First-principles data

Formula & Space group & Theory & Remark & Result & experiment \\
\hline
tetragonal URu2Si2 (uranium ruthenium silicide) & I4/mmm & r2SCAN meta-GGA & - & bulk modulus B 168 GPa & bulk modulus 190 GPa (powder, 6 K) \\
Ba$_{2}$AgZnN & No. 11 & r2SCAN+rVV10 & - & C$_{46}$ 2.9 GPa & - \\
V$_{3}$Cr & No. 166 & r2SCAN meta-GGA & - & imaginary part of the interband dielectric function at 3 eV 22; imaginary part of the interband dielectric function at 5 eV 9.6 & - \\
Ca$_{2}$NiPt$_{2}$ & No. 71 & r2SCAN meta-GGA & - & EFG tensor eigenvalue V$_{zz}$ for Ca -2.70 ×10²¹ V/m²; asymmetry parameter of the electric field gradient at Ca 0.64; magnitude of the Ca quadrupole coupling constant 2.67 MHz; frequency of the uppermost Ca NQR line 0.546 MHz; EFG tensor eigenvalue V$_{zz}$ for Ni 2.32 ×10²¹ V/m²; asymmetry parameter of the electric field gradient at Ni 0.50 & - \\
V$_{5}$Ru$_{6}$Pd & No. 71 & r2SCAN meta-GGA & - & volume magnetization μ$_{0M}$ 0.11 T; spin polarization at the Fermi level 57 % & - \\
Ra(OH)Br·2H$_{2}$O & No. 129 & r2SCAN+rVV10 & - & hole effective mass in the ab plane 4.7 mₑ; hole effective mass along the c axis 33 mₑ & - \\
Pd$_{8}$CuTe$_{2}$ & No. 71 & r2SCAN meta-GGA & - & imaginary part of the interband dielectric function at 0.5 eV 88; imaginary part of the interband dielectric function at 0.75 eV 57; imaginary part of the interband dielectric function at 1 eV 48; imaginary part of the interband dielectric function at 1.25 eV 35; imaginary part of the interband dielectric function at 1.5 eV 29; imaginary part of the interband dielectric function at 2 eV 18 & - \\
WCo2Pt & I-4m2 & r2SCAN meta-GGA & - & L* 80; a* 1; b* value -4; C* (CIELAB color) 4 & - \\
LiPaI6 & C2 & r2SCAN+rVV10 & - & energy offset between the first and second valence bands 0.11 eV & - \\
V$_{4}$NiGa & No. 65 & r2SCAN meta-GGA & metallic, and in good metals electrons carry most of the heat & Pugh ratio (K/G) 2.44; P-wave velocity V$_{P}$ 6.43 km s⁻¹; transverse speed of sound 3.31 km s⁻¹; average sound velocity 3.71 km s⁻¹; Debye temperature T$_{D}$ 472 K; glass limit of κ$_{lat}$ 1.3 W/(m·K) & - \\
Ca$_{2}$AgGa$_{3}$ & No. 69 & r2SCAN meta-GGA & - & imaginary part of the interband dielectric function at 3 eV 9.2; imaginary part of the interband dielectric function at 5 eV 5.2 & - \\
CaPd6As4 & P-6m2 & r2SCAN meta-GGA & - & L* 74; a* 4; b* value 9; C* (CIELAB color) 10 & - \\
Dy$_{4}$GaSbS$_{9}$ & No. 41 & r2SCAN meta-GGA & - & effective electron mass in the b direction 1.9 mₑ; effective mass of electrons along the crystallographic c axis 2.7 mₑ; electron effective mass m$_{e}$* along the a direction 7.9 mₑ & - \\
CaLa$_{2}$Pt & No. 63 & r2SCAN meta-GGA & - & lanthanum 5d occupation number per atom 2.4; mean energy of the filled lanthanum 5d states measured from the Fermi level -1.52 eV; lanthanum 4f occupation number per atom 0.1; mean energy of the filled lanthanum 4f states measured from the Fermi level -1.87 eV; platinum 5d occupation number per atom 8.9; mean energy of the filled platinum 5d states measured from the Fermi level -3.46 eV & - \\
Al & No. 223 & r2SCAN meta-GGA & - & Fermi-level DOS projected onto Al 3p orbitals (per eV per Al atom) 0.27 & - \\
V$_{6}$Mo$_{3}$Ru & No. 11 & r2SCAN meta-GGA & - & mean atomic volume 14 Å³/atom & - \\